Simulation summary

With HSE06+D3, we obtain for C4H6N2Te3 (P2_1/c, no. 14) a calculated smallest direct gap of 2.375 eV and a hole mass (harmonic mean over directions) of 1.591 m_e.

With DD-r²SCANH, we obtain for Sr2ScAuO6 (Fm-3m, no. 225) a calculated smallest direct gap of 3.377 eV.

Calculations on CaCu2Se2 (P-3m1) with HSE06 yield a calculated smallest direct gap of 1.827 eV and a hole mass (harmonic mean over directions) of 0.331 m_e.

With HSE06, we obtain for Zn4O3S (I-42m, no. 121) (under uniaxial strain of +1.6% in the [110] direction) a calculated smallest direct gap of 2.270 eV, a hole mass (harmonic mean over directions) of 0.621 m_e, an energy relative to the unstrained cell of 1.147 meV/atom and a uniaxial stress, positive in tension of 1.758 GPa.

Calculations on ordered Hf0.5Ti0.5O2 (P-4m2, no. 115) with GW (G₀W₀@PBE) yield a calculated smallest direct gap of 4.021 eV.

Calculations on Al5Sb3Se3 (Pmm2) (+2.4% uniaxial strain along [010]) with HSE06 yield a calculated smallest direct gap of 1.461 eV, a hole mass (harmonic mean over directions) of 0.283 m_e, an energy relative to the unstrained cell of 3.541 meV/atom and a uniaxial stress, positive in tension of 1.675 GPa.

Calculations on K3SbO4 (P-43n, no. 218) (ε_biax = -1.5% in the (001) plane) with TPSSh yield a calculated smallest direct gap of 4.122 eV.

Experimentally, Ba2BiTaO6 (R-3) has a band gap of 3.2 eV (film, 40 nm, optical absorption). Calculations on cubic Ba2BiTaO6 (Fm-3m, no. 225) (P = 10 GPa) with WC yield a calculated smallest direct gap of 2.289 eV.

With HSE06, we obtain for Ca2MgO3 (Immm) a calculated smallest direct gap of 5.853 eV, a shear modulus (Hill average) of 85.21 GPa, a Young's modulus (Hill average) of 208.3 GPa, a Poisson's ratio (Hill average) of 0.223, a longitudinal speed of sound in a polycrystal of 8.361 km/s and a transverse speed of sound in a polycrystal of 4.994 km/s.

With r²SCAN0, we obtain for Lu2NbVO8 (I-4m2, no. 119) a calculated smallest direct gap of 6.100 eV.

With HSE06, we obtain for ordered Sr0.5Ca0.5WO4 (I-4, no. 82) a calculated smallest direct gap of 5.893 eV and a hole mass (harmonic mean over directions) of 2.319 m_e.

Calculations on AuCl3 (P21/c) with evGW0@r²SCAN yield a calculated smallest direct gap of 3.405 eV.

Calculations on SrBi2O6 (P-31m, no. 162) with DD-r²SCANH yield a calculated smallest direct gap of 3.617 eV and a median energy of the optical transitions of 9.573 eV.

With HSE06, we obtain for Mg2NaAlTe4 (I-42m, no. 121) a calculated smallest direct gap of 3.056 eV and a hole mass (harmonic mean over directions) of 0.485 m_e.

With TASK, we obtain for C10H8I2N2Ni (C2/c, no. 15) (lattice parameters set to C10H8I2N2Pt values) a calculated smallest direct gap of 1.538 eV.

Calculations on MgSn5Se6 (C2/m, no. 12) (under +1.8% shear between [100] and [010]) with HSE06 yield a calculated smallest direct gap of 0.621 eV, an energy relative to the unstrained cell of 0.523 meV/atom and a shear stress of 0.390 GPa.